hybrid DFT (HSE06) predicts that rhombohedral ordered In₀.₅Al₂.₅N₂As [R3] ((0001) plane strained biaxially by +0.8%) has a computed direct band gap of 2.375 eV.
DD-r2SCANH gives Hf3N4 [C2/m] a computed direct band gap of 1.969 eV. When Hf3N4 (I-43d) is measured, the band gap is 2.05 eV (soft X-ray absorption and emission spectroscopy).
SCAN predicts that rutile SnO₂ ((100) plane strained biaxially by +1.5%) has a computed direct band gap of 1.512 eV. When SnO2 (P42/mnm) is measured, the band gap is 3.5 eV (n-type electrode).
DFT (PBEsol) gives orthorhombic Ga₃BP₃As [Amm2] (same cell size and shape as Ga₃BP₃Sb) a computed direct band gap of 0.765 eV.
PBE0 predicts that CaAg2S2 [I4/mmm] has a computed direct band gap of 2.308 eV.
r2SCANh predicts that rhombohedral ordered Mg₀.₆Zn₀.₄Se [R-3m] has a computed direct band gap of 2.116 eV.
hybrid DFT (HSE06) gives Li3NbO4 [I4/mmm] (at 6 GPa) a computed direct band gap of 2.701 eV.
B1WC gives Sr2SCl2 [R-3m] (on the lattice of Sr2SBr2) a computed direct band gap of 5.228 eV.
hybrid DFT (HSE06) gives SrTiF6 [Fm-3m] a computed direct band gap of 7.158 eV.
hybrid DFT (HSE06) predicts that orthorhombic ordered Mg₀.₂Hg₀.₄Cd₀.₄S [Imm2] has a computed direct band gap of 1.532 eV.
HISS predicts that LaVO4 [I41/a] has a computed direct band gap of 5.484 eV.
GLLB-SC predicts that VBiO5 [C2/c] (+1.5% biaxial strain in the (001) plane, other dimensions held) has a computed direct band gap of 2.364 eV.
hybrid DFT (HSE06) predicts that cubic ZrIrSb [F-43m] ((001) plane strained biaxially by -2.4%) has a computed direct band gap of 2.548 eV. When unstrained ZrIrSb (F-43m) is measured, the smallest direct gap is 1.9 eV (powder, diffuse reflectance).
TASK gives orthorhombic ordered AlP₀.₇₅As₀.₂₅ [Amm2] ((010) plane strained biaxially by -1.5%) a computed direct band gap of 2.112 eV.
r2SCANh predicts that Cs2NaInBr4 [P2/m] has a computed direct band gap of 3.813 eV.
hybrid DFT (HSE06) gives Sc2InN3 [Immm] (+1% uniaxial strain along [100]) a computed direct band gap of 2.883 eV.
hybrid DFT (HSE06) gives AlBP2 [R3m] (at 4 GPa) a computed direct band gap of 2.533 eV.
DFT (r2SCAN) predicts that Cd3S2Se [C2/c] has a computed direct band gap of 0.333 eV.
hybrid DFT (HSE06) predicts that tetragonal BaTiN₂ [P4/nmm] (same cell size and shape as BaHfN₂) has a computed direct band gap of 2.057 eV.
DFT (LDA) predicts that orthorhombic CdZn₂Se₃ [Imm2] has a computed direct band gap of 0.815 eV.
LAK gives monoclinic KMgBO₃ [C2/c] a computed direct band gap of 5.167 eV.
GW (G0W0 from PBEsol) gives Sr2TlInBr5Cl [P1] a computed direct band gap of 5.423 eV.
hybrid DFT (HSE06) predicts that monoclinic MgH₄O₂Br₂ [C2/m] (same cell size and shape as MgH₄O₂I₂) has a computed direct band gap of 5.183 eV.
DFT (PBEsol) gives AcZn2VN4 [I-42m] a computed direct band gap of 1.448 eV.